Calculated properties

According to PET-OMat-S (machine-learned potential), ordered MgS₀.₂Te₀.₈ (space group R3m) has an incompressibility of 36 GPa.
As measured, Ge2Bi2Te5 (P-3m1) has a formation enthalpy of -210 kJ/mol (powder, 298 K, EMF of concentration cells). According to rVV10, Ge₂Bi₂Te₅ (space group R3m) has a ΔH_f of -0.15 eV/atom.
At the r²SCAN level, K₂CaCdBi₂ (space group P4̄m2) (remark: without LO-TO splitting) shows a highest Γ-point phonon frequency of 193 cm⁻¹.
According to rVV10, TeAsCl (space group P6₃mc) has a lowest zone-centre optic mode frequency (negative when imaginary) of 27.06 cm⁻¹.